Na2CaGeBr6 (space group R3), Br-site Se (site 1 of 2), 1 out of 18 | revPBE0 | computed widest gap near the Fermi level: 2.853 eV | computed gap between filled and empty levels: 1.831 eV | net spin moment of the cell: 1 μB | largest spin moment on one atom: 0.231 μB
Na2GeS3 (space group P21/c), O substituting for S (5-fold site), 1 in 12 | HSE06 | computed widest gap near the Fermi level: 3.653 eV | computed gap between filled and empty levels: 3.653 eV
ScAlTa2O8 (space group P2/m) | MN12-L | computed widest gap near the Fermi level: 3.025 eV | computed gap between filled and empty levels: 3.025 eV
Sc2InN3 (space group P4/mmm), neutral In vacancy, 48-atom cell | EV93 | computed widest gap near the Fermi level: 0.466 eV | computed gap between filled and empty levels: 0.000 eV
LiBa2AlS4 (space group P21/m), S-site P (site 1 of 3), 1 out of 16 | HSE06 (remark: doubtful) | computed widest gap near the Fermi level: 1.468 eV
Al4PAs3 (space group I-42m), P-site Ge, 1 out of 5 | HSE06 (remark: doubtful: the moment doesn't fit the electron count, so bands are partly filled on this k-mesh) | computed widest gap near the Fermi level: 1.651 eV | computed gap between filled and empty levels: 0.000 eV | net spin moment of the cell: 0.751 μB | largest spin moment on one atom: 0.116 μB
gadolinium titanate pyrochlore | mBEEF | computed widest gap near the Fermi level: 3.259 eV | computed gap between filled and empty levels: 3.259 eV [experiment: band gap = 3.5 eV (cubic pyrochlore)]
Cs2SeF2Cl4 (space group I4/mmm) | DD-PBE0 | computed widest gap near the Fermi level: 4.988 eV | computed gap between filled and empty levels: 4.988 eV
AlB2N3 (space group Pm), N-site C (site 4 of 6), 1 out of 36 | M08-HX (remark: doubtful) | computed widest gap near the Fermi level: 4.373 eV
scheelite-type calcium molybdate | PBEsol (remark: doubtful: it relaxed to a cell whose proportions differ from the given one's by over 8%) | computed widest gap near the Fermi level: 3.354 eV | computed gap between filled and empty levels: 3.354 eV [experiment: band gap = 3.87 eV (powder, optical band gap)]
WMo3S3Se5 (space group P1), neutral vacant Se site (site 1 of 5), periodic cell with 24 atoms | vdW-DF-cx | computed widest gap near the Fermi level: 0.209 eV | computed gap between filled and empty levels: 0.209 eV
MgC2 (magnesium acetylide) (space group P42/mnm), C-site Be, 1 out of 32 | DD-r²SCANH | computed widest gap near the Fermi level: 3.417 eV | computed gap between filled and empty levels: 3.417 eV
YSO (space group Cmce) | PBEsol0 | computed widest gap near the Fermi level: 2.846 eV | computed gap between filled and empty levels: 2.846 eV
Pd3Zn2O8 (space group C2/m), neutral Pd interstitial, periodic cell with 26 atoms | r²SCAN+rVV10 | computed widest gap near the Fermi level: 0.332 eV | computed gap between filled and empty levels: 0.000 eV
Y3Sc2Al3O12 garnet, neutral Sc-on-Al antisite, periodic cell with 80 atoms | DD-PBE0 | computed widest gap near the Fermi level: 7.253 eV | computed gap between filled and empty levels: 7.253 eV [experiment: undoped Y3Sc2Al3O12 (garnet, Ia-3d): band gap = 6.0 eV (298 K)]
CdZn3SeTe3 (space group R3m) | AM05 | computed widest gap near the Fermi level: 0.846 eV | computed gap between filled and empty levels: 0.846 eV
Ga3AlAs4 (space group Cm), Se substituting for As (site 1 of 4), 12.5% Se | PBEsol | computed widest gap near the Fermi level: 0.496 eV | computed gap between filled and empty levels: 0.000 eV [experiment: Ga0.75Al0.25As (alloy, F-43m): band gap = 1.81 eV (film, 300 K, direct, reflectivity)]
ScAsO3 (space group R3m), neutral Sc vacancy, 35-atom cell | HSE06 | computed widest gap near the Fermi level: 4.267 eV | computed gap between filled and empty levels: 0.452 eV | net spin moment of the cell: 1 μB | largest spin moment on one atom: 0.184 μB
In2Se5 (space group P1), Se-site S (site 4 of 5), 1 out of 20 | rVV10 | computed widest gap near the Fermi level: 0.724 eV | computed gap between filled and empty levels: 0.724 eV
In4GaP2As3 (space group P1), neutral P vacancy (next to 1 Ga and 3 In), 30-atom cell | HSE06 | computed widest gap near the Fermi level: 0.403 eV | computed gap between filled and empty levels: 0.000 eV
perovskite cadmium metastannate | evGW0@r²SCAN | computed widest gap near the Fermi level: 2.582 eV | computed gap between filled and empty levels: 2.582 eV [experiment: optical gap = 3.0 eV (at an unstated temperature)]
trirutile magnesium tantalate | PBEsol | computed widest gap near the Fermi level: 2.928 eV | computed gap between filled and empty levels: 2.928 eV [experiment: band gap = 4.28 eV (absorption edge in optical transmission)]
BaSn2O3 (space group Pca21), O-site N (site 2 of 3), 1 out of 12 | HSE06 | computed widest gap near the Fermi level: 1.111 eV | net spin moment of the cell: 1 μB | largest spin moment on one atom: 0.229 μB
KTl2Br3 (space group C2/m) | N12-SX | computed widest gap near the Fermi level: 3.788 eV | computed gap between filled and empty levels: 3.788 eV
ZrSe2 (space group P63/mmc) | r²SCAN+D3(BJ)-ATM | computed widest gap near the Fermi level: 0.226 eV | computed gap between filled and empty levels: 0.226 eV [experiment: ZrSe2 (P-3m1): band gap = 1.18 eV]
MgZn6O7 (space group Cm), neutral Zn vacancy (site 4 of 6), 28-atom cell | HSE06 | computed widest gap near the Fermi level: 1.482 eV | computed gap between filled and empty levels: 0.208 eV | net spin moment of the cell: 2 μB | largest spin moment on one atom: 0.444 μB
Cd4HgZnS6 (space group P3m1), neutral Hg-on-S antisite (site 5 of 6), periodic cell with 36 atoms | r2SCAN (remark: doubtful: the moment doesn't fit the electron count, so bands are partly filled on this k-mesh) | computed widest gap near the Fermi level: 0.812 eV | computed gap between filled and empty levels: 0.000 eV
Al6PAs5 (space group C222), neutral Al vacancy (next to 4 As), 48-atom cell | HSE06 | computed widest gap near the Fermi level: 0.967 eV | computed gap between filled and empty levels: 0.706 eV | net spin moment of the cell: 3 μB | largest spin moment on one atom: 0.352 μB
Ga4PAs2Sb (space group P-42m), neutral As-on-Sb antisite, periodic cell with 32 atoms | HSE06 | computed widest gap near the Fermi level: 0.961 eV | computed gap between filled and empty levels: 0.961 eV
Mg2SiO4 (magnesium orthosilicate) (space group P-3m1), Si-site As, 1 out of 6 | HSE06 | computed widest gap near the Fermi level: 3.241 eV | computed gap between filled and empty levels: 1.770 eV | net spin moment of the cell: 1 μB | largest spin moment on one atom: 0.301 μB [experiment: undoped Mg2SiO4 (forsterite, Pnma): band gap = 8.7 eV (300 K, normal-incidence specular reflectance)]
K2TlSbCl6 (space group R3) | PBEsol | computed widest gap near the Fermi level: 2.421 eV | computed gap between filled and empty levels: 2.421 eV
InGa4Al3P8 (space group P-42m), P-site Sb (next to 1 Al, 2 Ga and 1 In), 1 out of 16 | DD-r²SCANH | computed widest gap near the Fermi level: 2.031 eV | computed gap between filled and empty levels: 2.031 eV